CaAgP (P-62m): calculated and measured properties

### Lattice constant a
| source | value | notes |
|---|---|---|
| experiment | 7.045 Å | diffraction |
| GGA-PBE | 7.067 Å | calculated |
| GGA-PBEsol | 6.924 Å | calculated |
| r²SCAN | 7.034 Å | calculated |

### Volume
| source | value | notes |
|---|---|---|
| experiment | 19.93 Å³/atom | diffraction |
| GGA-PBE | 20.17 Å³/atom | calculated |
| PET-OMat-S (machine-learned potential) | 20.22 Å³/atom | calculated |
| PET-MAD-S 1.6 (machine-learned potential) | 19.95 Å³/atom | calculated |
| PET-OMAD-S+D3(BJ) (machine-learned potential) | 18.19 Å³/atom | calculated |
| AM05 | 19.15 Å³/atom | calculated |
| GGA-PBEsol | 19.12 Å³/atom | calculated |
| r²SCAN | 19.9 Å³/atom | calculated |
| SevenNet-0 (machine-learned potential) | 20.27 Å³/atom | calculated |
| r²SCAN+rVV10 | 19.63 Å³/atom | calculated |
| DFT-LDA | 18.63 Å³/atom | calculated |
| PET-MAD-S 1.6+D3(BJ) (machine-learned potential) | 19.45 Å³/atom | calculated |
| MACE-MPA-0+D3(BJ) (machine-learned potential) | 19.28 Å³/atom | calculated |

### Lattice constant c
| source | value | notes |
|---|---|---|
| experiment | 4.174 Å | powder, Guinier X-ray diffraction |
| experiment | 4.161 Å | hexagonal ordered-Fe2P type, 300 K, powder XRD |
| r²SCAN | 4.189 Å | calculated |
| GGA-PBEsol | 4.145 Å | calculated |
| GGA-PBE | 4.201 Å | calculated |